Simulation summary

tetragonal Sr2TiRuO6 [P4/mmm], P = 2 GPa / SCAN (remark: doubtful) / total magnetic moment per atom: 0.05 Bohr magnetons per atom
tetragonal Na2MnNiO4 [I-4m2] / PBE / DOS within ~0.2 eV of E_F: 0.272 states/eV per atom / spin polarization P close to the Fermi level: 25.99 % / largest atomic spin magnetic moment: 3.360 μ_B
rock-salt YSe / PBEsol (remark: without LO-TO splitting) / highest optical phonon frequency at Γ: 214 cm^-1
BaB2S4 [Cc] / PBEsol / V/N: 20.7 A^3/atom; vs measured: volume = 20.99 Å³/atom (diffraction)
L12 MnPt3 [Pm-3m] / LDA (remark: doubtful: it includes the strain energy of another functional's geometry) / formation enthalpy: -0.19 eV per atom
delafossite CuTaN2, -1% [1-100] uniaxial strain / PBE (remark: doubtful) / average electron effective mass: 0.32 mₑ
CoAuNi2Si4 [Pm], -3% biaxial strain in the (001) plane / r²SCAN / DOS within ~0.2 eV of E_F: 0.321 states/eV per atom / E(ε) − E(0): 22.17 meV/atom / average in-plane normal stress (+ tensile, − compressive): -9.497 GPa
cubic Cu2S [Pn-3m] / PW91 (remark: doubtful: it includes the strain energy of another functional's geometry) / formation enthalpy: -0.11 eV per atom; vs measured: Cu2S (phase not stated): formation enthalpy = -79.5 kJ/mol, or -0.275 eV/atom